Calculations on KCu2VS4 (space group Ama2, No. 40) with r2SCAN+rVV10 yield a shear modulus of 14 GPa and an elastic modulus (E) of 36 GPa.
Calculations on pyrochlore Cd2Ta2O7 with DFT-HSE06 yield a calculated band gap of 3.64 eV. Measurements on it find a band gap of 3.35 eV.
Calculations on SbCl3F2 (space group I-4, No. 82) with DFT-HSE06 yield a calculated band gap of 3.38 eV.
Calculations on the (010) surface of Cu7S4 (space group Pnma) with DFT-r2SCAN yield an E_surf of 0.41 J/m^2.
With AMSET without the carriers' screening of phonons (r2SCAN's bands fitted to HSE06's, with spin-orbit coupling), we obtain for BeSiP2 (space group I-42d) a fraction of hole scattering due to polar phonons in the pure crystal at 600 K of 75 %, a p-type power factor anisotropy at 600 K (AMSET, best-axis peak over worst-axis value at the same doping) of 1.0, a maximum p-type power factor along the best axis at 600 K from AMSET of 62.5 μW/(cm K²), a hole conductivity σp from AMSET (10¹⁹ holes/cm³, 600 K) of 93 S/cm and a μh (p = 10¹⁹ cm⁻³, 600 K, AMSET) of 58 cm² V⁻¹ s⁻¹.
With DFT-r2SCAN, we obtain for BaLa2O4 (space group Pnma, No. 62) a crystallographic density Dx of 6.34 g/cm^3, an energy relative to competing phases of -13 meV atom⁻¹ and an E_coh of 6.47 eV atom⁻¹.
Calculations on pyrochlore Ca2Nb2O7 with DFT-r2SCAN yield an electronic contribution to the dielectric constant of 5.09, a lowest optical phonon frequency at Γ of -76 1/cm and a highest phonon frequency at Γ with the non-analytical term correction of 878 1/cm.
With r2SCAN+rVV10, we obtain for SiSeS (space group Ima2, No. 46) a magnetic moment of 0.00 μB per atom.
With DFT-r2SCAN, we obtain for Pt6AuZn5 (space group Immm, No. 71) a compression modulus of 198 GPa.
With DFT-r2SCAN, we obtain for Ba2Tl3Sn (space group Cm, No. 8) a principal plasma energy ratio ħω_p,mid/ħω_p,max of 0.88, an α_sol (flat surface) of 44 %, a light transmittance τv of a layer of thickness 200 nm under daylight illumination of 0.00 %, a plasmonic figure of merit −ε′/ε″ at 555 nm of 0.09, a reflectance R at λ = 555 nm of 57 % and a polarization contrast in reflectance at 555 nm of 7 points.
Calculations on Na4GaAl2Si3O12Br (space group Cc, No. 9) with DFT-HSE06 yield a calculated direct gap Eg^dir of 5.93 eV.
With DFT-r2SCAN, we obtain for HoRuSi2 (space group P21/m) a crystallographic density Dx of 7.67 g/cm^3, an energy relative to competing phases of 9 meV atom⁻¹ and a N(EF) of 0.38 per eV per atom.
Calculations on Ta12MoO33 (space group C2) with DFT-HSE06 yield a calculated direct gap Eg^dir of 4.11 eV and a calculated band gap in the presence of spin-orbit coupling of 3.70 eV.
Calculations on CaZrAs2 (space group I41/amd) (spin-orbit: if heavy) with linear response in r2SCAN yield an electron-phonon mass enhancement parameter λ of 0.22.
Calculations on chalcopyrite AgGaS2 (space group I-42d) with ensemble Monte Carlo (on r2SCAN's valleys corrected by HSE06) yield an electron velocity roll-off from the peak field Ep to 2E_p of 36 %, a maximum of the electron velocity–field curve of 1.94 10⁷ cm/s, an electric field to reach 90% of the maximum electron drift velocity of 39 kV/cm, a Monte Carlo electron mobility along the field of 700 cm² V⁻¹ s⁻¹, an electron peak-velocity field of 52 kV/cm and an ensemble-averaged electron energy at a field strength of 100 kV/cm of 0.846 eV.
With DFT-PBEsol, we obtain for Mg2(BO3)F (110) (space group Pnma, No. 62) an E_surf of 0.92 J/m^2.
With DFT-r2SCAN, we obtain for C11b MoSi2 an electrical resistivity at 300 K of 14.6 μΩ-cm. Experimentally, it has a resistivity of 21 μΩ cm (silicide on bulk Si).
With r2SCAN+rVV10, we obtain for AgSn4Se8 (space group R-3m, No. 166) a crystallographic density Dx of 5.98 g/cm^3, an energy relative to competing phases of 2 meV atom⁻¹, an E_coh of 3.39 eV atom⁻¹ and a N(EF) of 0.15 per eV per atom.
With DFT-r2SCAN, we obtain for MoGeSi (space group P3212, No. 153) a crystallographic density Dx of 7.70 g/cm^3, an energy relative to competing phases of 101 meV atom⁻¹ and an E_coh of 4.94 eV atom⁻¹.
Calculations on Ba4LaO5 (space group I4) with DFT-r2SCAN yield a crystallographic density Dx of 6.29 g/cm^3, an energy relative to competing phases of 28 meV atom⁻¹, an E_coh of 5.46 eV atom⁻¹ and a N(EF) of 0.21 per eV per atom.
With r2SCAN, at 300 K with vibrations, we obtain for chrysoberyl (BeAl2O4) a vibrationally corrected r²SCAN volume at 300 K of 8.23 Å3/atom. When it is measured, the volume is 8.14 Å³/atom (diffraction).
With r2SCAN, for one domain at 0 K, we obtain for Cd4ZnS5 (space group R3m) an unsigned longitudinal piezoelectric modulus d in the c direction of 5.1 pC/N.
With r2SCAN+rVV10, we obtain for Sc7V9O24 (space group P1) a heat of formation of -3.20 eV atom⁻¹.
Calculations on Hf2Si (space group I4/mcm, No. 140) with DFT-r2SCAN yield a heat of formation of -0.79 eV atom⁻¹. As measured, it has a formation enthalpy of -0.6505 eV/atom.
Calculations on the (0001) surface of Nb5N6 (space group P63/mcm) with DFT-r2SCAN yield a workfunction of 3.32 eV.
With r2SCAN+rVV10, we obtain for Zn2Sn2SbAs3 (space group C2) a lattice thermal conductivity along the most conductive direction at 300 K (BTE, r2SCAN) of 13.47 W/(m·K) and a ΔκL/κL from natural to isotopically pure composition (r2SCAN+vdW, 300 K) of 2.32 %.
Calculations on SrZnO2 (space group Pnma, No. 62) with r2SCAN with the gap of HSE06, with independent particles yield a film extinction coefficient at 365 nm of 0.00 and an optical constant n of the film at a wavelength of 365 nm of 2.03.
With PBE0, we obtain for monoclinic Y2O3 a magnetic moment of 0.00 μB per atom.
With Boltzmann equation in r2SCAN, we obtain for BeGeSbP (space group Cc, No. 9) a coherence fraction κC/(κP + κC) at 300 K from r2SCAN BTE calculations of 0.08 %, a κL anisotropy (max/min) at 300 K from the r²SCAN phonon BTE of 1.11, a lowest directional κL at 300 K (r2SCAN, phonon BTE) of 30.48 W/(m·K), an average frequency-normalised phonon linewidth at 300 K (Boltzmann transport, r2SCAN) of 0.38 %, a lattice thermal conductivity (κxx + κyy + κzz)/3 at 300 K (r2SCAN, BTE) of 31.68 W/(m·K) and a r2SCAN orientationally averaged lattice thermal conductivity κ_lat for 20 nm grains at 300 K of 3.58 W/(m·K).
Calculations on zinc-blende BeTe with DFT-r2SCAN yield a lattice thermal conductivity along the most conductive direction at 300 K (BTE, r2SCAN) of 77.62 W/(m·K) and a lattice thermal conductivity enhancement on isotopic purification at 300 K (r2SCAN) of 98.0 %.
Calculations on Ca2CdO3 (10-12) (space group P-3m1, No. 164) with DFT-r2SCAN yield an ionization potential (IP) of 4.49 eV.
With r2SCAN with independent particles and HSE06's gap, at 589 nm, we obtain for gamma-Si3N4 a Δn at 589 nm (for hν < direct Eg) of 0.000 and a refractive index at 589 nm (for photon energies below the direct gap) of 2.18.